DFT results

According to r2SCAN meta-GGA, Ti₅HfC₆ [No. 164] has a volume per atom of 10.5 Å³ per atom. At the DFT (PBEsol) level, PtZn2Au [P4/mmm] shows a volume per atom of 14.7 Å³ per atom. At the optB86b-vdW level, ZnRhHf₄ [No. 123] (ε_biax = +1% in the (001) plane) shows a volume per atom of 19.0 Å³ per atom. According to DFT (PBEsol), GdOF [No. 166] has a volume per atom of 13.6 Å³ per atom. According to r²SCAN+D4, AlIn₃PAs₃ [No. 160] (+1.5% [11̄00] uniaxial strain) has a volume per atom of 26.2 Å³ per atom. According to HSE06 hybrid DFT, Rb3NbSe3Te [R3m] has a volume per atom of 38.5 Å³ per atom. According to HSE06 hybrid DFT, Zn₃Co [No. 139] (remark: doubtful: a missing or small moment may come from starting with too little spin, or none) has a volume per atom of 12.7 Å³ per atom. According to HSE06 hybrid DFT, Au₃RbS₂ [No. 164] has a volume per atom of 30.7 Å³ per atom. According to MACE-MPA-0 (machine-learned potential), In₂Ag₂TeSe₃ [No. 5] has a volume per atom of 30.6 Å³ per atom. At the DFT (PBEsol) level, VRuF6 [R-3] shows a volume per atom of 12.3 Å³ per atom. At the HISS level, Mo2NiRh [Cmmm] shows a volume per atom of 13.4 Å³ per atom. According to HSE06+D3(BJ), Zr₃HfSSe₇ [No. 156] has a volume per atom of 23.4 Å³ per atom. At the DFT (PBEsol) level, Pd₄LuLaBa₂P₄ [No. 12] shows a volume per atom of 21.2 Å³ per atom. At the r2SCAN meta-GGA level, TiAg₃LiSe₂S₂ [No. 35] shows a volume per atom of 24.3 Å³ per atom. At the MS2 level, Ga3P2As [P3m1] shows a volume per atom of 21.4 Å³ per atom. When BN (F-43m) is measured, the volume is 5.91 Å³/atom (diffraction). At the DFT-LDA level, wurtzite BN shows a volume per atom of 5.7 Å³ per atom. According to optB88-vdW, Sc₂PN [No. 123] (3 GPa) has a volume per atom of 14.9 Å³ per atom. At the r2SCAN meta-GGA level, Cu₂SiS₃ [No. 36] (ε_biax = +2.25% in the (010) plane) shows a volume per atom of 17.9 Å³ per atom. According to rigid-ion Morse (force field), TiGeO₄ [No. 119] (ε_biax = +2.4% in the (001) plane) has a volume per atom of 11.0 Å³ per atom. At the DFT (PBEsol) level, ZnRu₃ [No. 187] shows a volume per atom of 13.4 Å³ per atom. According to rVV10, LuClI2 [P21/m] has a volume per atom of 34.1 Å³ per atom. According to r2SCAN meta-GGA, MgCuZn2 [P63/mmc] has a volume per atom of 15.4 Å³ per atom. At the r2SCAN meta-GGA level, Al₂LiTi₃ [No. 65] shows a volume per atom of 16.1 Å³ per atom. At the BEEF-vdW level, HfBi₂CaO₆ [No. 146] shows a volume per atom of 15.5 Å³ per atom.